First-principles data

AgAlSe2 in P3m1, +1.5% uniaxial strain along [1-100] by DFT (PBEsol) → V/N 21 Å³ per atom [lab value: unstrained AgAlSe2 (I-42d): volume = 23.83 Å³/atom (diffraction)]
CuV2O6 in P-1, under uniaxial strain of +0.5% in the [001] direction by DFT (PBEsol) → V/N 13 Å³ per atom
Ti2HfBi in P4/mmm by r2SCAN meta-GGA → V/N 20 Å³ per atom
CaCu2SiS4 in I-42m by optPBE-vdW → V/N 20 Å³ per atom
InB3P2As2 in Amm2 by TM → V/N 16 Å³ per atom
Pt3Au in P-6m2 by PET-OMat-S (machine-learned potential) → V/N 16 Å³ per atom
HgTe in P3221, +2% biaxial strain in the (11-20) plane by DFT (PBEsol) → V/N 31 Å³ per atom [lab value: unstrained HgTe (F-43m): volume = 33.70 Å³/atom (diffraction)]
Ti2V3Mn in R-3m by DFT-LDA → V/N 13 Å³ per atom